Calculated properties

AlGaNAs in P3m1
functional: PET-MAD-S 1.6 (machine-learned potential)
volume: 16.5 Å3/atom

FeCa2I6 in Fm-3m
functional: PET-MAD-S 1.6 (machine-learned potential)
volume: 33.5 Å3/atom

SnPbLa2O6 in R-3, -1.2% [11-20] uniaxial strain
functional: PBE
volume: 16.5 Å3/atom

PbSi3C2Ge2 in P3m1
functional: GFN1-xTB (tight binding)
volume: 17.0 Å3/atom

rock salt silver chloride, -1.5% isotropic strain within the (110) plane
functional: GFN1-xTB (tight binding)
volume: 21.5 Å3/atom
observed: unstrained AgCl (Fm-3m): volume = 21.33 Å³/atom (diffraction)

TaHfC in R3m
functional: PBEsol
volume: 14.7 Å3/atom

Na3PaF8 (sodium octafluoroprotactinate(V)) in I4/mmm, +2.4% [001] uniaxial strain
functional: r2SCAN+rVV10
volume: 13.2 Å3/atom
observed: unstrained Na3PaF8 (I4/mmm): volume = 13.79 Å³/atom (diffraction)

SnTiBa2O6 in Fm-3m
functional: LDA
volume: 13.0 Å3/atom